First-principles data

r²SCAN+rVV10 predicts that Ta₂SrO₂Cl₈ (#126) has a calculated band gap E_g of 3.30 eV.

HSE06 hybrid DFT predicts that Li2ZnSnTe4 (I-4) has a calculated band gap E_g of 1.83 eV.

r²SCAN+rVV10 gives CsAu₂Tl intermetallic (#166) a calculated band gap E_g of 0.00 eV.

r2SCAN meta-GGA predicts that platinum rhodium oxide (PtRhO₄) (#65) has a calculated band gap E_g of 0.00 eV.

HSE06 hybrid DFT gives WRbSbO₆ (#46) a calculated band gap E_g of 4.41 eV.

r²SCAN+rVV10 gives TiS₂C₂N₂Cl₂ (#2) a calculated band gap E_g of 1.10 eV.

HSE06 hybrid DFT predicts that Li3(CN2)(OCN) (P3m1) has a calculated band gap E_g of 4.20 eV.

GW (G0W0@HSE06) predicts that Na3O(NO2) (Amm2) (start: HSE06) has a calculated band gap E_g of 4.34 eV.

HSE06 hybrid DFT gives indium gallium oxide (InGaO₃) (#73) a calculated band gap E_g of 3.03 eV. Experiment gives InGaO3 (β-Ga2O3 type, C2/m) a band gap of 3.3 eV (approximate).

r²SCAN+rVV10 gives PbICl (#166) a calculated band gap E_g of 2.74 eV.

r2SCAN meta-GGA predicts that HoCuS2 (Pnma) (remark: 4f levels left out) has a calculated band gap E_g of 1.88 eV.

HSE06 hybrid DFT predicts that magnesium chromium nitride (MgCrN₂) (#166) has a calculated band gap E_g of 0.00 eV.

HSE06 hybrid DFT predicts that Bi₂IBr (#12) has a calculated band gap E_g of 0.91 eV. In experiments on BiBr0.5I0.5 (alloy, C2/m), the band gap is 0.1 eV (77 K, laser ARPES on cleaved).

HSE06 hybrid DFT gives CuSbF6 (R-3) a calculated band gap E_g of 0.73 eV.

r²SCAN+rVV10 predicts that bismuth platinum selenide (BiPtSe) (#156) has a calculated band gap E_g of 0.00 eV. When BiPtSe (pyrite type) is measured, the band gap is 0 eV (a metal, no gap).

r²SCAN+rVV10 gives AsTe₄I (#156) a calculated band gap E_g of 0.57 eV.

r2SCAN meta-GGA predicts that SnTaSeS (P3m1) has a calculated band gap E_g of 0.00 eV.

r²SCAN+rVV10 gives barium gallium telluride (BaGa₂Te₄) (#21) a calculated band gap E_g of 0.84 eV.

r2SCAN meta-GGA gives sodium strontium nickel nitride (NaSrNi₂N₂) (#115) a calculated band gap E_g of 0.00 eV.

HSE06 hybrid DFT predicts that sodium rhodium fluoride (NaRhF₄) (#65) has a calculated band gap E_g of 3.35 eV.

r²SCAN+rVV10 gives Hf2TiC2Cl2 (R-3m) a calculated band gap E_g of 0.00 eV.

HSE06 hybrid DFT predicts that Zn₂RbSbTe (#107) has a calculated band gap E_g of 0.83 eV.

HSE06 hybrid DFT predicts that Tl₃AsO₄ (#44) has a calculated band gap E_g of 3.34 eV.

HSE06 hybrid DFT predicts that Nb₆Ba₃Si₄O₂₆ (#189) has a calculated band gap E_g of 3.87 eV.